Computed values

[HSE06] Al5La9S21 (space group P6_3, hexagonal): theoretical E_gap = 3.29 eV
[r2SCAN] WFe2Ba3O9(10-10) surface (space group P6_3mc, hexagonal): H adsorption energy at an anion site = -0.37 eV
[r2SCAN] SrZnO2 (strontium zinc oxide) (space group Pnma, orthorhombic): shear modulus of elasticity = 55 GPa, Young's modulus E = 139 GPa
[r2SCAN] Al2ZnZr (space group P4/mmm, tetragonal): heat of formation = -0.52 eV atom⁻¹
[r2SCAN+rVV10] BaCu2SnS4 (CBTS) (space group P3_121, trigonal): net magnetic moment μ = 0.00 Bohr magnetons per atom
[r2SCAN] CaMgO2 (calcium magnesium oxide) (space group Pnma, orthorhombic), (014) surface: E_surf = 1.46 J m-2
[r2SCAN] Ir4TaMg3 (space group Im-3m, cubic): average volume per atom = 14.9 Å^3/atom
[r2SCAN+rVV10] GaMg2AgS4(110) surface (space group Pmn2_1, orthorhombic): VBM depth below vacuum = 6.12 eV
[r2SCAN+rVV10] CrCu2S4 (space group P-42m, tetragonal): bulk modulus = 33 GPa
[r2SCAN] KAlSi3O8 (space group P-1): density ρ = 2.54 g/cm³, energy above the convex hull of competing phases = -18 meV atom⁻¹, cohesive energy of the solid = 6.21 eV atom⁻¹; vs experiment: density = 2.57 g/cm³ (microcline, 293 K), cohesive energy = 5.8108 eV per atom (microcline, 298 K, thermochemical)
[r2SCAN] γ-nickel(111) surface: E_ads(H) from r2SCAN = -0.51 eV, E_ads(O) from r2SCAN = 0.04 eV, r2SCAN adsorption energy of H relative to that of O = -0.54 eV
[r2SCAN] A15 tungsten(211) surface: E_surf = 3.79 J m-2; vs experiment: W (bcc, Im-3m): mean surface energy = 2.8 J/m²
[r2SCAN+rVV10] NbZnGa2 (space group P4/mmm): heat of formation = -0.25 eV atom⁻¹
[the study of adsorption in BEEF-vdW (on RPBE's structures)] Pt2Ti(110) surface (space group Immm, orthorhombic): BEEF-vdW ensemble spread in ΔE_ads(CO) = 0.13 eV
[r2SCAN] PdY3 (space group Pnma, orthorhombic): theoretical E_gap = 0.00 eV; vs experiment: band gap = 0 eV (metallic, no gap)
[r2SCAN+rVV10] NiSr2H5 (space group I4mm, tetragonal): shear modulus of elasticity = 33 GPa, Young's modulus E = 81 GPa
[r2SCAN+rVV10] NbTlOI4(001) surface (space group C2, monoclinic): E_surf = 0.24 J m-2
[r2SCAN+rVV10] SnAuHgCuTe3S (space group Cm, monoclinic): heat of formation = -0.14 eV atom⁻¹
[r2SCAN] Zn2PdBa3 (space group C2/m, monoclinic): shear modulus of elasticity = 7 GPa, Young's modulus E = 19 GPa
[r2SCAN] CoCa2Si2O7 (space group P-42_1m, tetragonal): average volume per atom = 12.7 Å^3/atom; vs experiment: volume = 12.89 Å³/atom (297 K, diffraction)
[RPBE] Mn2YGe2(001) surface (space group I4/mmm, tetragonal): H adsorption energy (RPBE) = -0.29 eV, S adsorption energy (RPBE) = -2.06 eV, RPBE adsorption energy difference E_ads(H) − E_ads(S) = 1.78 eV
[r2SCAN+rVV10] WOF4 (tungsten oxytetrafluoride) (space group I4, tetragonal): theoretical E_gap = 5.00 eV
[r2SCAN+rVV10] VCaO2 (space group R-3m, rhombohedral): heat of formation = -2.79 eV atom⁻¹
[r2SCAN] CaGdAl4 (space group F-43m), (111) surface: E_surf = 1.08 J m-2
[r2SCAN] V3C (space group C222_1, orthorhombic): bulk modulus = 228 GPa
[r2SCAN] rock-salt CsF (space group Fm-3m), (100) surface: VBM depth below vacuum = 5.68 eV
[DD-RSH-CAM with spin-orbit coupling] Sb2F7 (space group P21/m): theoretical DD-RSH-CAM E_g(min. direct) − E_g(fundamental) = 0.03 eV
[r2SCAN] Ta4ScC5 (space group R-3m, rhombohedral): density ρ = 12.14 g/cm³, energy above the convex hull of competing phases = 34 meV atom⁻¹, cohesive energy of the solid = 8.15 eV atom⁻¹, D(E_F) = 0.26 per eV per atom
[r2SCAN] AuLa3Si3 (space group Imm2, orthorhombic): average volume per atom = 25.0 Å^3/atom
[r2SCAN] BaCuSF (barium copper sulfur fluoride) (space group P4/nmm, tetragonal): shear modulus of elasticity = 31 GPa, Young's modulus E = 80 GPa
[rev-vdW-DF2] Ne63Cu (space group Fm-3m) (remark: the magnetic order is undecided): site magnetic moment (max.) = 0.57 Bohr magnetons, volume magnetization μ_0M = 0.01 T
[r2SCAN+U+rVV10] triclinic CuWO4 (space group P-1): average volume per atom = 10.9 Å^3/atom; vs experiment: volume = 11.10 Å³/atom (diffraction)